DFT results

1. TlNbOBr4 (C2): HSE calculated bandgap 1.79 eV
2. Nb3Co2Cu (P-3m1), -2% strain applied along the [11-20] axis: r²SCAN near-Fermi-level density of states (DOS, window half-width ≈ 0.2 eV) 0.795 states/eV per atom, strain-induced change in total energy 3.676 meV/atom, longitudinal stress in uniaxial tension (+) or compression (−) -4.144 GPa
3. B2AsBi (P-4m2): PET-OMAD-S (machine-learned potential) modulus of rigidity (Hill average) 67.23 GPa, Young's modulus (Voigt–Reuss–Hill average) 165.0 GPa, stiffness matrix element C11 205.8 GPa, stiffness matrix element C12 30.59 GPa, stiffness matrix element C13 65.54 GPa, stiffness matrix element C33 172.5 GPa
4. Sr2Sc2O5 (C2/m): HISS calculated bandgap 6.05 eV
5. Ca6S5 (C2/m): GGA-PBEsol ΔEf -1.99 eV/atom
6. HfZrMo2Si2 (Cm), using the HfZrTa2Si2 cell parameters: GGA-PBEsol electron-phonon coupling parameter 0.250, electronic mean free path at T = 300 K 5.043 nm
7. TiPd2 (I4/mmm), +1% strain applied along the [100] axis: vdW-DF2 near-Fermi-level density of states (DOS, window half-width ≈ 0.2 eV) 0.723 states/eV per atom, Fermi-surface average of vF 2.888 10⁵ m/s, longitudinal stress in uniaxial tension (+) or compression (−) -0.791 GPa
8. WPt2 (I4/mmm): GAM (remark: without LO-TO splitting) ω_max(Γ) 179 cm⁻¹
9. NaLiGa2Te4 (I-4): r²SCAN (remark: without LO-TO splitting) ω_max(Γ) 250 cm⁻¹
10. Se (C2/c): OFR2 calculated bandgap 0.15 eV; vs experimental value: Se (P3121): band gap = 1.89 eV (300 K)
11. K2NaIrH6 (Fm-3m), (110) plane strained biaxially by +1.6%, remaining dimensions unchanged: r²SCAN (remark: without LO-TO splitting) ω_max(Γ) 2015 cm⁻¹
12. In3Ga3P5Bi (Cm): optB86b-vdW (remark: doubtful: it includes the strain energy of another functional's geometry) ΔEf -0.17 eV/atom
13. YAuOS (Cmme): GGA-PBEsol calculated direct gap Eg,dir 0.325 eV
14. MgSnS2 (R-3m), at 2 GPa: r²SCAN lowest optical phonon frequency at Γ (imaginary shown as negative) 58.59 cm⁻¹
15. dinickel germanide (P6_3/mmc): r²SCAN+rVV10 atomic volume 11.4 Å^3/atom
16. K3ZnF6 (P-1), biaxially strained by -1.5% in the (001) plane: r²SCAN unit-cell edge length a 5.898 Å, lattice parameter b 5.905 Å, lattice constant c 6.353 Å, mass density 3.057 g/cm³, mean nearest-neighbour distance 2.138 Å, minimum distance from F to its nearest neighbors 1.924 Å
17. Mg2SiO4 (I-42d), at 6 GPa: PET-OMAD-S (machine-learned potential) atomic volume 10.4 Å^3/atom; vs experimental value: Mg2SiO4 (Pnma) at ambient pressure: volume = 10.34 Å³/atom (diffraction)
18. In3Ga2Al2P7 (R3m): DFT-LDA calculated bandgap 0.85 eV
19. Si7Ge9 (P3m1), +2.4% [0001] uniaxial strain, lateral dimensions fixed: HSE calculated bandgap 0.66 eV
20. CsKH2I4 (I422): HSE atomic volume 40.6 Å^3/atom
21. zinc hexafluorotitanate (Fm-3m), biaxially strained by +3% in the (001) plane: r²SCAN50 calculated bandgap 10.89 eV
22. Hf3TiC4 (P4/mmm): PET-MAD-S 1.6 (machine-learned potential) stiffness matrix element C44 161.4 GPa, isotropic Poisson ratio (VRH) 0.184, polycrystalline longitudinal sound velocity 6.457 km/s, polycrystalline transverse sound velocity 4.019 km/s, Debye temperature from elastic constants 576.2 K
23. Al3GaP3As (Pmm2): HSE calculated bandgap 2.07 eV
24. Sc3IrGaAl2Ge2 (Amm2): DFT-LDA near-Fermi-level density of states (DOS, window half-width ≈ 0.2 eV) 0.278 states/eV per atom
25. ScAgGa2 (P4/mmm): HSE ΔEf -0.41 eV/atom
26. BaPt2Ni (R-3m): HSE near-Fermi-level density of states (DOS, window half-width ≈ 0.2 eV) 0.409 states/eV per atom, Fermi-surface average of vF 6.555 10⁵ m/s
27. SrNiSn2Si (I4mm): PET-OMat-S (machine-learned potential) ΔEf -0.40 eV/atom
28. SrZrP2O8 (C2/m): HSE calculated bandgap 5.88 eV
29. CoAuSn4 (P4/mmm): PBEsol+DMFT largest screened d-shell local moment in the paramagnetic phase 0.156 μ_B, largest instantaneous d-shell magnetic moment 1.363 μ_B, quasiparticle mass renormalization 1.200
30. Ir3Ru (Pm-3m): N12 atomic volume 13.9 Å^3/atom
31. Ta4CN3 (P2/m): GGA-PBEsol lowest optical phonon frequency at Γ (imaginary shown as negative) 117.8 cm⁻¹, electron-phonon coupling parameter 0.348, electronic mean free path at T = 300 K 7.698 nm
32. SrSe3 (Pc): r²SCAN (remark: doubtful) static relative permittivity 11.1